Computed values

TaNbN2 (P3m1) | DFT-PBEsol | D(E) averaged from about 0.2 eV below to about 0.2 eV above E_F 0.248 states/eV per atom | average Fermi velocity 3.262 10⁵ m/s
cubic perovskite LaAlO3 | hybrid DFT (HSE06) | theoretical band gap 4.89 eV [lab value: LaAlO3 (perovskite): band gap 5.6 eV (d-state bandgap)]
TaW2Ge3Si3 (Cm, monoclinic) | PET-OMAD-S (machine-learned potential) (remark: without LO-TO splitting) | highest Γ-point phonon frequency 375 cm-1
ZrCd3 (I4/mmm) | PET-OMAD-S (machine-learned potential) | B_0 82 GPa
NiSi2 (Fm-3m) | DFT-PBE | unit-cell edge length a 5.451 Å | mass density 4.712 g cm⁻³ | mean NN distance 2.360 Å | shortest Si–X distance (X in the first shell) 2.360 Å | first-shell Si bond distance (max.) 2.360 Å [lab value: a = 5.395 Å (fluorite), density 4.83 g/cm³]
VSSe, free-standing 2D crystal | DFT-PBE | unit-cell edge length a 3.256 Å | unit-cell parameter b 5.663 Å | mean NN distance 2.385 Å | vertical height h between the lowest and highest atoms 3.183 Å | shortest V–X distance (X in the first shell) 2.329 Å | first-shell V bond distance (max.) 2.526 Å
ordered Hf0.5Zr0.5H2 (Fd-3m, cubic) | TPSS | D(E) averaged from about 0.4 eV below to about 0.4 eV above E_F 0.341 states/eV per atom
zinc-blende InP (F-43m) | DFT-PBEsol (remark: without LO-TO splitting) | highest Γ-point phonon frequency 296 cm-1 [lab value: highest zone-centre phonon 305 cm⁻¹ (zinc blende, single crystal, 300 K, Raman scattering)]
rock-salt ZnO (Fm-3m), -1.6% biaxial strain in the (001) plane | DFT-PBEsol | theoretical lowest direct band-gap energy E_dir 2.221 eV [lab value: unstrained ZnO (wurtzite, P63mc): band gap 3.2 eV]
AlTaO4 (C2/m, monoclinic), +1.5% uniaxial deformation along [010] | DFT-PBE | unit-cell edge length a 12.20 Å | unit-cell parameter b 3.869 Å | c lattice constant 6.495 Å | mass density 6.179 g cm⁻³ | mean NN distance 1.883 Å | shortest Al–X distance (X in the first shell) 1.832 Å [lab value: AlTaO4 (C2/m): a = 12.135, b = 3.776, c = 6.449 Å (database entry for the structure in Z. Anorg. Allg. Chem. 596, on the paper's own axes); unstrained AlTaO4 (alumotantite, Pbcn): density 7.47 g/cm³]
Hf4TiN5 (R-3m) | DFT-PBEsol (remark: doubtful) | c lattice constant 38.38 Å
Cd3HgZn2Te6 (P3m1, trigonal) | HSE06@PBE | theoretical band gap 0.96 eV
PbAl2TiO6 (Imm2, orthorhombic), keeping the PbAl2HfO6 lattice | LAK | theoretical lowest direct band-gap energy E_dir 2.094 eV
MgCd2HgTe4 (Pm, monoclinic), [010], [100] shear strain component = +1.12% | DFT (LDA) | theoretical lowest direct band-gap energy E_dir 0.472 eV
FeCoGeSi (P2_1, monoclinic) | DFT-PBEsol | largest atomic spin magnetic moment 0.763 μB
IrCo2NiAl4 (Pmm2, orthorhombic) | SevenNet-l3i5 (machine-learned potential) | G_VRH 65.32 GPa | E_VRH 176.2 GPa | ν_VRH 0.349 | polycrystalline P-wave velocity 5.932 km/s | aggregate shear-wave velocity V_S 2.859 km/s | θ_D from elastic constants 413.6 K